{"compound": "Ga₄PAs₂Sb", "space_group": "I4̄", "method": "PBE0", "theoretical band gap [eV]": 1.75}
{"compound": "La4CuZn", "space_group": "P4/mmm", "system": "Ni substituting for Cu, 1 in 4", "method": "r²SCAN", "DOS near E_F (about ±0.4 eV) [states/eV per atom]": 1.227}
{"compound": "ScCu₄Ga₃O₈", "space_group": "P2/m", "system": "silicon incorporated on the gallium sublattice (site 3 of 3), 1 in 6", "method": "HSE06", "theoretical width of the largest electronic gap close to E_F [eV]": 1.909, "theoretical occupied-unoccupied gap [eV]": 0.000}
{"compound": "BaMn₂Ge₂", "space_group": "I4/mmm", "method": "HSEsol", "theoretical band gap [eV]": 0.00}
{"compound": "Au₃SnBi₃", "space_group": "R3̄", "method": "HSE06", "DOS near E_F (about ±0.4 eV) [states/eV per atom]": 0.403}
{"compound": "Nb₂MnIn", "space_group": "P4/mmm", "method": "r²SCAN", "unit-cell parameter a [Å]": 2.955, "lattice constant c [Å]": 7.782, "crystal density [g cm⁻³]": 8.687, "mean NN distance [Å]": 2.696, "mean Nb–neighbor distance (4 nearest neighbors) [Å]": 2.610}
{"compound": "Nb₂Fe₃Al", "space_group": "P6₃/mmc", "method": "r²SCAN", "isotropic aggregate V_S [km/s]": 3.694, "Debye temperature derived from elastic moduli [K]": 509.5}
{"compound": "Ta₂Nb₂As₇P", "space_group": "P1", "method": "HISS", "volume [A^3/atom]": 17.4}
{"compound": "BaYPd₂Ga₂(112̄0) surface", "space_group": "P3̄m1", "system": "6.8 Å film", "method": "PBEsol", "DOS near E_F (about ±0.2 eV) [states/eV per atom]": 0.898}
{"compound": "Zr₃Ta₂WC₆", "space_group": "P1", "system": "neutral zirconium vacancy (site 2 of 3), 36-atom cell, from the pure elements", "method": "PBEsol", "formation energy [eV]": 6.18}
{"compound": "SrPt4As6", "space_group": "C2/c", "system": "Sn substituting for As (site 2 of 3), 1 in 24", "method": "r²SCAN", "substitution energy [eV]": 1.19}
{"compound": "Mg2NiO3", "space_group": "P-3m1", "system": "neutral O vacancy (next to 3 Mg and 3 Ni), 54-atom cell", "method": "PBEsol", "net spin magnetization integrated over the cell [μ_B]": 16, "maximum local spin moment [μ_B]": 1.550}
{"compound": "Ba₂Pt₆GeAs(112̄0) surface", "space_group": "R3̄m", "system": "10.0 Å film", "method": "r²SCAN", "workfunction [eV]": 4.26}
{"compound": "Hf₃Si₂", "space_group": "P4/mbm", "system": "cadmium incorporated on the hafnium sublattice (6-fold site), 1 in 18", "method": "HSE06", "substitution energy [eV]": 3.04}
{"compound": "HfCoGe2", "space_group": "P4/nmm", "system": "Ti substituting for Hf, 1 in 8", "method": "r²SCAN", "unit-cell parameter a [Å]": 3.766, "lattice constant c [Å]": 8.725, "mean dopant-site bond length (CN = 12) [Å]": 2.824, "relative change in volume per atom [%]": -0.959}
{"compound": "Y₃Cu₃Al₂In", "space_group": "Amm2", "method": "PBEsol", "volume [A^3/atom]": 19.1}
{"compound": "NpCuPO", "space_group": "P4/nmm", "method": "PBEsol", "unit-cell parameter a [Å]": 3.718, "lattice constant c [Å]": 8.058, "crystal density [g cm⁻³]": 10.36, "mean NN distance [Å]": 2.303, "min. internuclear distance [Å]": 2.268, "lab value": "a = 3.773 Å (single crystal, 100 K, single-crystal X-ray diffraction)"}
{"compound": "Ti₃Se₄", "space_group": "P6₃/m", "system": "yttrium incorporated on the titanium sublattice, 1 in 12", "method": "rev-vdW-DF2", "remark": "doubtful: it includes the strain energy of another functional's geometry", "substitution energy [eV]": -0.55}
{"compound": "CoPt₂Cu", "space_group": "R3m", "method": "EAM (force field)", "volume [A^3/atom]": 13.2}
{"compound": "Nb₅S₂", "space_group": "I4/mmm", "method": "r²SCAN", "volume [A^3/atom]": 17.5}
{"compound": "DyRh₂Si₂(100) surface", "space_group": "I4/mmm", "system": "4.0 Å film", "method": "PET-OMat-S (machine-learned potential)", "surface energy γ [J/m^2]": 1.78}
{"compound": "BaCuBiAs", "space_group": "P4/nmm", "system": "(100) surface, 4.4 Å film", "method": "HSE06", "remark": "doubtful: it includes the strain energy of another functional's geometry", "surface energy γ [J/m^2]": 0.46}
{"compound": "Cu₃AsS₄", "space_group": "Pmn2₁", "method": "PBEsol", "DOS near E_F (about ±0.4 eV) [states/eV per atom]": 0.211}
{"compound": "HfZrO₃", "space_group": "C2/m", "method": "r²SCAN", "volume [A^3/atom]": 13.0}
{"compound": "Cs2K2TeSe", "space_group": "Imma", "method": "PBEsol", "ΔH_f [eV per atom]": -1.05}
{"compound": "TaPd₃(001) surface", "space_group": "Pmmn", "system": "9.7 Å film", "method": "PET-OMat-S (machine-learned potential)", "surface energy γ [J/m^2]": 1.64}
{"compound": "Ga₅AlN₃P₃", "space_group": "Cm", "method": "PBEsol", "DOS near E_F (about ±0.4 eV) [states/eV per atom]": 0.028}
{"compound": "NiAg2Cu2Ir2", "space_group": "Cm", "method": "BLYP", "remark": "doubtful: it includes the strain energy of another functional's geometry", "ΔH_f [eV per atom]": 0.36}
{"compound": "Ag₃AsO₄", "space_group": "P1̄", "system": "neutral oxygen vacancy (site 3 of 4), 32-atom cell, from the pure elements", "method": "r²SCAN", "formation energy [eV]": 1.82}
{"compound": "MnPd₄Cu₂Ni₂", "space_group": "Imm2", "method": "PBEsol", "crystal density [g cm⁻³]": 10.47, "mean NN distance [Å]": 2.535, "unit-cell parameter a [Å]": 3.738, "lattice parameter b [Å]": 7.849, "lattice constant c [Å]": 7.842, "mean Cu–neighbor distance (12 nearest neighbors) [Å]": 2.616}
{"compound": "SnPb₇S₂Se₄Te₂", "space_group": "I4/mmm", "method": "PET-MAD-S 1.6 (machine-learned potential)", "ΔH_f [eV per atom]": -0.58}
{"compound": "PdAg3", "space_group": "Pmmn", "system": "(100) surface, 9.3 Å film", "method": "PBEsol", "theoretical band gap [eV]": 0.00}